First-principles data

| compound | space group | system | theory | remark | result | lab value |
|---|---|---|---|---|---|---|
| Ca2Au3Si | R-3m | - | HISS | - | calculated electronic band gap 0.0 eV | - |
| Mn$_2$B | I4/mcm | - | r2SCAN+rVV10 | - | density of electronic states g(E) within roughly 0.4 eV on either side of the Fermi level 0.910 states/eV per atom | - |
| Hg3Zn3Se5Te | P3m1 | - | PET-OMAD-S (machine-learned potential) | - | isotropic shear modulus μ (Hill approximation) 17.77 GPa; Young's modulus (Voigt–Reuss–Hill average) 47.92 GPa; elastic constant C$_{11}$ 73.96 GPa; elastic constant C$_{12}$ 42.28 GPa; elastic constant C$_{13}$ 36.56 GPa; elastic constant C$_{33}$ 97.71 GPa | - |
| MgBeO2 | Pmc21 | - | CAM-B3LYP | - | calculated electronic band gap 9.7 eV | - |
| B3 MgTe | - | -1.2% axial strain in the [110] direction | DFT-LDA | - | V/N 32 Å^3/atom | unstrained MgTe (P63mc): volume = 33.00 Å³/atom (diffraction) |
| GaNi$_2$Zr$_3$ | P4/mmm | - | AM05+SOC | - | calculated electronic band gap 0.0 eV | - |
| Ga2AlAsS3 | Cm | - | DFT (PBEsol) | - | isotropic aggregate V$_S$ 2.632 km s⁻¹; Debye temperature from elastic wave velocities 309.5 K | - |
| TaMo2S5Se | P3m1 | - | HSE06+D3(BJ) | - | density of electronic states g(E) within roughly 0.2 eV on either side of the Fermi level 0.215 states/eV per atom | - |
| Si$_7$C | Amm2 | ε$_{biax}$ = -1% in the (010) plane | GFN1-xTB (tight binding) | - | V/N 19 Å^3/atom | - |
| In$_2$Cu$_2$Zn$_2$TiZr | P$\bar{4}$m2 | - | HSE03+SOC | - | V/N 17 Å^3/atom | - |
| Ga$_2$ZnIr$_2$Mg | P$\bar{3}$m1 | - | PET-MAD-S 1.6 (machine-learned potential) | - | V/N 14 Å^3/atom | - |
| RuTiSr$_2$O$_6$ | I4/m | at a pressure of 5 GPa | DFT (PBEsol) | - | density of electronic states g(E) within roughly 0.2 eV on either side of the Fermi level 0.296 states/eV per atom; spin polarization near E$_F$ -38.74 %; maximum spin magnetic moment on a single atom 1.106 μB | - |
| Nb$_2$SrBa$_3$O$_9$ | P$\bar{3}$m1 | +1% axial strain in the [11$\bar{2}$0] direction | DFT (PBEsol) | - | V/N 16 Å^3/atom | unstrained Nb2SrBa3O9 (P63/mmc): volume = 16.33 Å³/atom (diffraction) |
| LiAg2NbSeS3 | Cm | - | DFT (PBEsol) | - | longitudinal sound velocity v$_l$ (polycrystalline) 2.989 km s⁻¹; isotropic aggregate V$_S$ 1.643 km s⁻¹; Debye temperature from elastic wave velocities 182.4 K | - |
| Ir$_2$BaAs$_2$ | I4/mmm | - | rev-vdW-DF2 | without LO-TO splitting | top zone-centre optical mode 253 cm-1 | - |
| RuMo | Pmmn | - | DFT (PBEsol) | without LO-TO splitting | top zone-centre optical mode 234 cm-1 | - |